Simulation summary

Within HSEsol, CaYIrRh3 (space group R3m) is found to have a calculated E_gap of 0.00 eV.

PtMg3Si3Ge2 (space group P-62m) was studied in r2SCAN meta-GGA, where its average volume per atom equals 17.1 Å3/atom.

Within evGW@r²SCAN, F (space group P6_3/m) is found to have a calculated direct gap Eg,dir of 14.21 eV.

Mg2Y2LuIn (space group P-3m1) (-0.75% biaxial strain in the (0001) plane) was studied in r2SCAN meta-GGA, where its strain perpendicular to the (0001) plane equals 0.188 %.

Within HSE06 hybrid DFT, Ca2SrSSe2 (space group Immm) (under biaxial strain of -3.6% in the (001) plane, other dimensions fixed) (remark: without LO-TO splitting) is found to have a highest phonon wavenumber at q = 0 (without LO–TO splitting) of 268 1/cm.

Sn4NiRu (space group R-3m) was studied in r2SCAN meta-GGA, where its calculated density equals 8.527 g/cm^3, its mean nearest-neighbour distance equals 2.706 Å, its a equals 4.435 Å, its unit cell dimension c equals 21.77 Å and its ⟨d⟩ from the Ru site to its 8 NNs equals 2.727 Å.

TlBr2I (space group P6_3/mmc) was studied in MS2, where its calculated E_gap equals 2.03 eV.

TaAlO4 (space group P2/c) was studied in DFT (PBEsol) (remark: without LO-TO splitting), where its highest phonon wavenumber at q = 0 (without LO–TO splitting) equals 845 1/cm.

Within r²SCAN+D3(BJ), ordered In0.2Al0.8Sb (space group I-4) is found to have an orientationally averaged electronic relative permittivity εr,∞ of 10.91 and a static refractive index n(0) averaged over directions of 3.303.

Within MACE-MPA-0 (machine-learned potential), Ca6Se3TeS2 (space group C2/m) is found to have a transverse acoustic velocity vT in polycrystalline form of 3.022 km/s and a θD^el of 334.1 K.

Within r2SCAN meta-GGA, HfSnSi2O8 (space group I-4m2) is found to have an a of 6.538 Å, a unit cell dimension c of 6.006 Å, a calculated density of 6.226 g/cm^3 and a mean nearest-neighbour distance of 1.705 Å.

ordered Sb1.5As2.5Ga (space group R3m) was studied in DFT (PBEsol), where its electronic DOS in a window of about ±0.2 eV centered on the Fermi energy equals 0.223 states/eV per atom.

RbKNaBi (space group F-43m) was studied in DFT-LDA (remark: without LO-TO splitting), where its highest phonon wavenumber at q = 0 (without LO–TO splitting) equals 127 1/cm.

Within DFT (PBEsol), Ta2NbHfC4 (space group P2/m) (remark: without LO-TO splitting) is found to have a highest phonon wavenumber at q = 0 (without LO–TO splitting) of 710 1/cm.

Within PET-OMAD-S (machine-learned potential), Y2NBi (space group P4/nmm) is found to have a bulk modulus B of 77 GPa.

β-V2Mg2O7 (under uniaxial strain of +1.6% in the [100] direction) was studied in r2SCAN meta-GGA, where its a equals 5.010 Å, its b-axis length equals 5.383 Å, its unit cell dimension c equals 10.53 Å, its calculated density equals 3.272 g/cm^3, its mean nearest-neighbour distance equals 1.759 Å and its shortest bond length from Mg to its first coordination sphere equals 1.988 Å. In the lab, V2Mg2O7 (P-1) shows a = 4.928, b = 5.416, c = 10.67 Å (powder X-ray diffraction, on the paper's own axes). In the lab, unstrained V2Mg2O7 (triclinic, P-1) shows a density of 3.1 g/cm³ (observed density).

Within r2SCAN meta-GGA, PtV2S4Se2 (space group C2/m) (remark: doubtful: it includes the strain energy of another functional's geometry) is found to have a ΔHf of -0.79 eV atom⁻¹.

HfNbC (space group Pmn21) was studied in PET-OMat-S (machine-learned potential), where its average volume per atom equals 15.4 Å3/atom.

Ti2C (space group P-3m1) was studied in DFT (PBEsol) (remark: doubtful), where its Fermi velocity averaged over the Fermi surface equals 2.441 10⁵ m/s.

Within HSE06 hybrid DFT, ZrHf5Mg3N3 (space group Cm) is found to have a calculated E_gap of 0.00 eV.

TiAuAgCs2S4 (space group C222) (at 0.5 gigapascals) was studied in HISS+SOC, where its average volume per atom equals 27.4 Å3/atom.

Within SOGGA, Ba2SrNiO4 (space group C2/c) is found to have a largest single-site spin moment (m_max) of 1.247 μB and a mixing enthalpy with respect to R-3c Ba3NiO4 and R-3c Sr3NiO4 of 13.99 meV/atom.

IrPTe (space group P2_13) was studied in DFT-LDA, where its conduction-band effective mass equals 0.54 m_e.

Within r2SCAN meta-GGA, In2GaZnAu4Ca2 (space group C222) is found to have an electronic DOS in a window of about ±0.2 eV centered on the Fermi energy of 0.447 states/eV per atom.

Hf2GaGe3 (space group R-3m) was studied in DFT (PBEsol), where its average volume per atom equals 17.6 Å3/atom.

Within r²SCAN+SOC, PtRuMoTi (space group Ama2) is found to have an average volume per atom of 15.1 Å3/atom.

Within r2SCAN meta-GGA, lithium niobite (NbLiO2) (under uniaxial strain of +2% in the [11-20] direction) is found to have a mean transverse normal strain of -0.375 %.

YN2 (space group C2/c) (at the lattice parameters of LaN2) was studied in HSE06 hybrid DFT, where its electronic DOS in a window of about ±0.2 eV centered on the Fermi energy equals 0.320 states/eV per atom.

Within DFT (PBEsol), CrLi2OCl5 (space group Cm) is found to have a G_Hill of 6.51 GPa, a VRH Young's modulus of 17.43 GPa, a largest single-site spin moment (m_max) of 0.792 μB, a Voigt-Reuss-Hill Poisson ratio ν_VRH of 0.338, a longitudinal sound velocity vl (polycrystalline) of 3.482 km/s and a transverse acoustic velocity vT in polycrystalline form of 1.724 km/s.

Within Stillinger-Weber (force field), Zn2CdSeTe2 (space group P2) (remark: doubtful: it relaxed to a cell whose proportions differ from the given one's by over 8%) is found to have an average volume per atom of 26.5 Å3/atom.

Within DFT (PBEsol), CoTiCrSi (space group F-43m) (at the lattice parameters of CrMnCoSi) is found to have an electronic DOS in a window of about ±0.2 eV centered on the Fermi energy of 0.979 states/eV per atom, a Fermi velocity averaged over the Fermi surface of 1.494 10⁵ m/s, a spin polarization near the Fermi level of -82.52 % and a largest single-site spin moment (m_max) of 0.709 μB.

InAu2Mg3 (space group P4/mmm) was studied in MACE-MPA-0 (machine-learned potential) (remark: without LO-TO splitting), where its highest phonon wavenumber at q = 0 (without LO–TO splitting) equals 244 1/cm.